First-principles data

At the r2SCAN level, the Cr 2p XPS peak of CrB4 (chromium boride) (space group Immm, no. 71) (reference: chromium, in space group 229) shows a core-electron binding energy (CEBE) measured from the Fermi level of 574.15 eV, a core-level binding energy shift of -0.11 eV, a core-level shift in the initial-state approximation of -0.31 eV and a screening correction to the initial-state core-level shift of 0.20 eV. According to r2SCAN, KSbO3-type Bi3Ru3O11 has an average volume per atom of 11.9 Å³ per atom. Measurements on it find a volume of 11.84 Å³/atom (diffraction). According to r2SCAN+rVV10, Ba3Ag2S4 (space group C2/m) has a root mean square displacement (RMSD) of Ag along the crystallographic a axis at 298 K of 0.150 Å, a √⟨u_b²⟩ of Ag at 298 K of 0.150 Å, a square root of the c-axis mean-square displacement (MSD) of Ag at 298 K of 0.119 Å, a root mean square displacement (RMSD) of Ba along the crystallographic a axis at 298 K of 0.106 Å, a √⟨u_b²⟩ of Ba at 298 K of 0.101 Å and a square root of the c-axis mean-square displacement (MSD) of Ba at 298 K of 0.107 Å. At the r2SCAN level, Cu2S (space group P43212) (at 300 K) shows a lattice thermal conductivity (κl) along [100] of 1.2 W/m·K, a lattice thermal conductivity along [010] of 1.2 W/m·K and a c-axis lattice thermal conductivity of 0.90 W/m·K. In experiments on Cu2S (phase not stated), the thermal conductivity is 0.00418 W/(cm K) (293.2 K, electrical conductivity 370 S/cm) and the thermal conductivity is 0.00418 W/(cm K), or 0.418 W/(m K) (293.2 K). According to r2SCAN+U, AlCrO3 (space group R-3) (at 600 K) has a size of cubic forces relative to harmonic forces in per cent for classical thermal motion of 16, a Γ_4ph as a percentage of Γ_total for heat-carrying phonons of 5 and a tunnelling contribution as a percentage of thermal conductivity of 5. At the r2SCAN level, Y3Mg3PdCuZn (space group P-6, no. 174) shows a square root of the mean-square Fermi velocity of 0.39 ×10⁶ m/s, an electron–phonon coupling-weighted log-average phonon energy ħω_log of 12 meV, an Allen–Dynes root-mean-square phonon frequency ω2 of 15 meV, an electron-phonon coupling constant λ times mean square phonon energy of 100 meV², a phonon energy at which the cumulative electron-phonon coupling λ(ω) reaches half its total of 13 meV and a maximum phonon energy of 34 meV. According to r2SCAN with spin–orbit coupling, holes in Ag2ZnSnTe3S (space group Cm, no. 8) (remark: The undoped crystal's own electrons and holes change the coefficient by 10 μV/K or more up to 10¹⁹ per cm³ at 300 K, up to 10²⁰ at 600 K and up to 10²⁰ at 900 K, and the second set's often at heavier doping and lower temperature too. Those values, of which some even have their sign reversed, hang on the gap, and on giving electrons and holes the same relaxation time. r2SCAN usually makes a gap too narrow. HSE06 gives these bands a gap of 0.39 eV) has a peak relaxation-time-normalized power factor at room temperature with S at least 100 μV K⁻¹ in absolute value of 11 ×10¹⁰ W/(m K² s). According to r2SCAN, AgCrTeO6 (space group Cc) (at 300 K) has a size of cubic forces relative to harmonic forces in per cent for classical thermal motion of 15, a Γ_4ph as a percentage of Γ_total for heat-carrying phonons of 6 and a tunnelling contribution as a percentage of thermal conductivity of 4.